Task: estimate the DFT (PBEsol) result for GaAlO3 [No. 10].
Answer: mean atomic volume 14.3 Å³ per atom

Task: estimate the MACE-MPA-0 (machine-learned potential) result for CaZrPI [No. 160].
Answer: mean atomic volume 25.2 Å³ per atom

Q: What does DFT (PBEsol) give for fluorite-type lead(IV) oxide?
A: The mean atomic volume is 12.6 Å³ per atom.
Experimentally, PbO2 (P42/mnm) has a volume of 13.88 Å³/atom (diffraction).

Task: estimate the PET-OMat-S (machine-learned potential) result for BaCuN [No. 15].
Answer: mean atomic volume 21.3 Å³ per atom
In experiments on BaCuN (C2/c), the volume is 20.67 Å³/atom (diffraction).

Task: estimate the r²SCAN+D3(BJ) result for CdClI [No. 11].
Answer: mean atomic volume 31.6 Å³ per atom

Q: What does MACE-MPA-0 (machine-learned potential) give for tetramanganese nitride [No. 221] (ε_[111] = -1.6%, uniaxial)?
A: The mean atomic volume is 10.4 Å³ per atom.
In experiments on unstrained Mn4N (Pm-3m), the volume is 11.57 Å³/atom (diffraction).

Task: estimate the MACE-MPA-0 (machine-learned potential) result for Sc2Ni9Ga [No. 123] ((001) biaxial strain, ε = +2.4%).
Answer: mean atomic volume 12.6 Å³ per atom

Q: What does MACE-MPA-0 (machine-learned potential) give for TiNi2Si6 [No. 164]?
A: The mean atomic volume is 14.5 Å³ per atom.

Q: What does DFT (PBEsol) give for MnAu8Cu2 [No. 12]?
A: The mean atomic volume is 15.8 Å³ per atom.

Task: estimate the MACE-MPA-0 (machine-learned potential) result for Cd3N2 [C2/m].
Answer: mean atomic volume 15.6 Å³ per atom

Q: What does r²SCAN+D3(BJ) give for C4H10Se [No. 4] (1 GPa)?
A: The mean atomic volume is 8.5 Å³ per atom.

Task: estimate the r2SCAN meta-GGA result for VBiO3 [No. 221] (remark: not the ground state).
Answer: mean atomic volume 11.7 Å³ per atom